Computed values

crystal	symmetry	case	theory	remark	result	measured
Ga2In2S5Se	C2	-	WC	doubtful: it includes the strain energy of another functional's geometry	ΔE_f -0.52 eV/atom	-
CsGdS2	P63/mmc	-	HSE06	-	max. atomic spin moment m_s 6.864 μB	-
BaBr6LaNa	P3	-0.5% biaxial strain in the (0001) plane	TASK	doubtful	hole effective mass (harmonic mean over directions) 1.984 m_e	-
FHHgO	Pmn21	-	HSE06	-	computed VBM–CBM gap 1.78 eV	-
Ni2Te3	R-3	-	MACE-MPA-0 (machine-learned potential)	-	Voigt–Reuss–Hill shear modulus 28.61 GPa; Hill Young's modulus E_H 74.46 GPa; stiffness matrix element C11 118.7 GPa; stiffness matrix element C12 53.10 GPa; stiffness matrix element C13 39.66 GPa; stiffness matrix element C33 77.80 GPa	-
AgClCs2	Cmcm	-	GAM	-	cell volume per atom 48.6 A^3/atom	-
delafossite YCuO2	R-3m	+2.4% biaxial strain in the (10-10) plane	GW (G0W0@PBE)	-	computed lowest direct bandgap 3.869 eV	-
Al4InRhSc	P4/mmm	-	HSE06	-	computed VBM–CBM gap 0.00 eV	-
NaCuCdS2	P3m1	at 4.5 GPa	TASK	doubtful	hole effective mass (harmonic mean over directions) 0.473 m_e	-
NiSn2U2Zn	P-6m2	+3% biaxial strain in the (0001) plane, other dimensions held	PBEsol	-	computed VBM–CBM gap 0.00 eV	-
BiCa2NbO6	C2/m	-	r2SCAN	-	B_0 142 GPa	-
CdHgS4Zn2	Pm	-	Stillinger-Weber (force field)	-	B_0 72 GPa	-
Mo3Si4Ge2	C2	-	PET-OMAD-S (machine-learned potential)	-	B_0 192 GPa	-
Ta2Au2C	R-3m	-	LDA	-	ΔE_f -0.39 eV/atom	-
Ba2ZnUO6	Fm-3m	-	HSE06	-	crystal density 7.579 g cm⁻³; average nearest-neighbor distance 2.250 angstrom; unit cell dimension a 8.391 angstrom; mean bond length between the Zn site and its 6 nearest neighbours 2.134 angstrom	a = 8.397 Å (experimental value quoted from Galasso)
Hg4S7SeZn4	P3m1	-	r²SCAN+rVV10	-	crystal density 6.221 g cm⁻³; average nearest-neighbor distance 2.402 angstrom; unit cell dimension a 3.978 angstrom; unit-cell parameter c 26.63 angstrom; mean bond length between the Hg site and its 3 nearest neighbours 2.528 angstrom	-